Calculated properties

With r²SCAN, we obtain for Si5C2Ge3 [I-4m2] (+3% biaxial strain in the (001) plane) an average DOS within approximately ±0.2 eV of the Fermi level of 0.066 states/eV per atom.
Calculations on monoclinic FeMnPtNi intermetallic [P2/m] with GGA-PBE (remark: not the ground state; doubtful) yield a cell volume per atom of 13.3 A^3/atom.
Calculations on monoclinic tantalum niobium carbide TaNb7C8 [P2/m] ((001)-plane biaxial strain: +2%) with GGA-PBEsol yield a cell volume per atom of 11.3 A^3/atom.
Calculations on 1T-SnSe2 [P-3m1] (-3% biaxial strain in the (0001) plane) with PBE+D3(BJ) (remark: without LO-TO splitting) yield a highest optical phonon frequency at Γ of 257 cm⁻¹.
Calculations on hexagonal indium gallium antimonide InGa2Sb3 [P63mc] with LDA yield a cell volume per atom of 29.8 A^3/atom.
Calculations on an isolated sheet of YCI with GGA-PBEsol yield an average DOS within approximately ±0.2 eV of the Fermi level of 0.278 states/eV per atom.
Calculations on pyrite-type SnO2 [Pa-3] with GGA-PBE yield a polycrystalline Poisson's ratio ν (Hill average) of 0.279, a longitudinal acoustic velocity (polycrystalline average) of 6.668 km s⁻¹, a transverse elastic wave velocity in the polycrystal of 3.693 km s⁻¹ and a Debye temperature derived from elastic moduli of 541.9 K. Measurements on SnO2 (P42/mnm) find a Poisson's ratio of 0.29 (single crystal, Voigt-Reuss-Hill average of ultrasonic elastic constants) and a Debye temperature of 570 K. Measurements on SnO2 (cassiterite, P42/mnm) find a transverse speed of sound of 3.4 km/s (mean value for mineral). Measurements on SnO2 (rutile, P42/mnm) find a longitudinal speed of sound of 7.02 km/s.
Calculations on NiAs-type TiS with LDA yield an average DOS within approximately ±0.2 eV of the Fermi level of 0.566 states/eV per atom and an average Fermi velocity of 2.820 10⁵ m/s.
Calculations on monoclinic SnSi3O8 [C2/m] ((010)-plane biaxial strain: -2%) with GGA-PBEsol yield a static dielectric constant ε0 of 12.6.
Calculations on In2Ga2P2SbAs [Cm] with PET-MAD-S 1.6 (machine-learned potential) yield a cell volume per atom of 25.6 A^3/atom.
Calculations on ceria (CeO2) with PET-OMat-S (machine-learned potential) (remark: without LO-TO splitting) yield a highest optical phonon frequency at Γ of 417 cm⁻¹. In experiments on it, the highest zone-centre phonon is 465 cm⁻¹ (fluorite).
With GGA-PBE, we obtain for antifluorite Mg2Sn a theoretical density of 3.518 g/cm^3, a mean nearest-neighbor separation of 2.949 Å, a lattice parameter a of 6.810 Å and a mean Sn-site bond distance (CN = 8) of 2.949 Å. Experiment gives it a density of 3.6 g/cm³ (300 K) and a = 6.78 Å (CaF2 type).